First-principles data

compound  symmetry  system  lab value  theory  mean atomic volume [A^3/atom]
Ba2InAsO6  P4/mmm  -  -  DFT (PBEsol)  13.5
Li2MnCoAs2  P-4m2  +1.2% biaxial strain in the (001) plane  -  MACE-MPA-0 (machine-learned potential)  15.3
In4AlP5  R3m  -2% biaxial strain in the (0001) plane  -  DFT (LDA)  23.2
In8P5As2Sb  R3m  -  -  GFN1-xTB (tight binding)  27.7
luzonite-type In3GaAs4  P-43m  +3% biaxial strain in the (001) plane  -  DFT (PBEsol)  27.4
CeHfO4  C2/c  -  -  SevenNet-0 (machine-learned potential)  13.0
B1 sodium fluoride  -  +1% biaxial strain in the (111) plane  unstrained NaF (Fm-3m): volume 12.49 Å³/atom (341 K, diffraction)  PET-OMat-S+D3(BJ) (machine-learned potential)  12.5
MgCd3Se4  Amm2  -  -  DFT (PBE)  29.1
Mg2CdZnS4  I-42m  +1.2% biaxial strain in the (001) plane  -  DFT (PBE)  23.1
GaAlPSb  Pmm2  -  -  DFT (LDA)  24.0
Na4Li2MnO4  P4_2/nmc  -  -  PBE+U  12.7
CoPtSi4  P4/mmm  -  -  DFT (PBE)  14.4
zinc-blende CdSe  F-43m  -  CdSe (P63mc): volume 28.05 Å³/atom (diffraction)  DFT (r2SCAN)  28.7
SnSiGe2  R3m  -  -  DFT (LDA)  23.8
Ag5In3Sb4  Pmm2  -  -  PET-MAD-S 1.6 (machine-learned potential)  23.6
Ga6AsN5  P31m  -1.2% biaxial strain in the (0001) plane  -  GFN1-xTB (tight binding)  14.1
Sr2OTe  R-3m  -  -  PET-MAD-S 1.6 (machine-learned potential)  25.9
CdZn3S4  P3m1  -  -  Stillinger-Weber (force field)  21.0
Mn6Ga2CN  P4/mmm  -1.5% uniaxial strain along [001]  -  DFT (PBE)  10.8
Mg2AgCd  Fm-3m  -  -  DFT (PBEsol)  18.8
cubic SZO  -  +3% biaxial strain in the (111) plane  unstrained SrZrO3 (Pnma): volume 13.79 Å³/atom (diffraction)  rigid-ion Morse (force field)  14.8
Hf5S6Se4  P3m1  -2% biaxial strain in the (0001) plane  -  PBE+D3(BJ)  21.9
Y2HfGeO7  Cm  +0.8% uniaxial strain along [010]  -  SevenNet-0 (machine-learned potential)  15.5
Hf2ZrTiO8  I-4  -1.2% biaxial strain in the (100) plane  -  DFT (PBEsol)  10.6